{"compound": "MgFe3Al2", "space_group": "P-3m1", "method": "r²SCAN", "cell volume per atom [Å³/atom]": 14}
{"compound": "AlVO4", "space_group": "Cmcm", "method": "r²SCAN", "optical dielectric constant calculated with r2SCAN": 3.85}
{"compound": "InGeTe", "space_group": "R-3m", "method": "r2SCAN+rVV10", "B_0 [GPa]": 28}
{"compound": "trigonal MnNi₂O₆", "space_group": "P-31m", "method": "r2SCAN+U+rVV10", "calculated band-gap energy [eV]": 1.4}
{"compound": "hexagonal N₂Nb₃", "space_group": "P6₃/mcm", "method": "r²SCAN", "magnetic moment [Bohr magnetons per atom]": 0.0}
{"compound": "chalcopyrite MgP₂Si", "experiment": "band gap = 2.2 eV", "method": "r2SCANh", "calculated band-gap energy [eV]": 2.1}
{"compound": "monoclinic Au₃O₆Y", "space_group": "P2/m", "method": "r²SCAN", "E_f [eV atom⁻¹]": -1.1}
{"compound": "monoclinic P₂Ti", "space_group": "C2/m", "system": "no spin", "experiment": "P2Ti (phase not stated): density = 4.272 g/cm³ (X-ray)", "method": "r2SCAN+rVV10", "density [g cm⁻³]": 3.95, "energy of cohesion [eV atom⁻¹]": 4.73, "D(E_F) [per eV per atom]": 0.478}
{"compound": "tetragonal GeIn₂O₂", "space_group": "P-42₁m", "method": "r²SCAN", "calculated min. direct gap [eV]": 0.83}
{"compound": "Lu2CuO4", "space_group": "I4/mmm", "method": "HSE06", "magnetic moment [Bohr magnetons per atom]": 0.0}
{"compound": "CuAu-type NiPt", "system": "(101) slab", "method": "r²SCAN", "γ_surf [J m-2]": 2.0}
{"compound": "cubic Ni₂Zr", "space_group": "Fd-3m", "system": "(331) slab, no spin", "method": "r²SCAN", "vacuum work function [eV]": 3.9}
{"compound": "BaMnGa3", "space_group": "Pm-3m", "method": "SCAN", "cell volume per atom [Å³/atom]": 22}
{"compound": "tetragonal Al₅CrTi₂", "space_group": "P4/mmm", "method": "r²SCAN", "magnetic moment [Bohr magnetons per atom]": 0.0}
{"compound": "tetragonal RuSi₃", "space_group": "I4/mmm", "method": "r²SCAN", "calculated band-gap energy [eV]": 0.0}
{"compound": "cubic Mn₃Te₄", "space_group": "Fd-3m", "method": "r²SCAN", "density [g cm⁻³]": 5.64, "decomposition energy (negative if stable) [meV per atom]": 48, "energy of cohesion [eV atom⁻¹]": 3.15, "D(E_F) [per eV per atom]": 0.42}